Simulation summary

SevenNet-l3i5 (machine-learned potential) gives PdTe [R3m] a cell volume per atom of 23 Å3/atom. In experiments on PdTe (P63/mmc), the volume is 21.17 Å³/atom (diffraction).
HSE12s predicts that CaPS₃ [P2₁/c] has a computed maximum gap around the Fermi energy of 4.368 eV and a computed energy of the lowest unoccupied state relative to the highest occupied state of 4.368 eV.
HISS+SOC gives a (001)-oriented film of ScZnIn₂ (about 7 Å thick ({0001} on the underlying hexagonal axes)) a computed energy band gap of 0.0 eV.
GGA-PBEsol gives V5GaGe2 [I4/mcm] (remark: without LO-TO splitting) an ω_max(Γ) of 366 cm-1.
HSE gives the neutral nitrogen self-interstitial in InGa₆AlN₈ [F-43m] (32-atom cell, from the pure elements) (remark: doubtful: it includes the strain energy of another functional's geometry) an E_f of 4.2 eV.
HSE predicts that Fe5PtPd4 [P4/mmm] has a mean density of states in a window of roughly ±0.2 eV centred on E_F of 0.418 states/eV per atom, a spin polarization around the Fermi energy of -53.98 % and a maximum local spin moment of 3.479 μB.
r²SCAN predicts that the (110) surface of VNiGa2 [P4/mmm] (3.8 Å film) has a vacuum work function of 4.5 eV.
MEAM (force field) gives V2Pt [Fmmm] (remark: without LO-TO splitting) an ω_max(Γ) of 355 cm-1.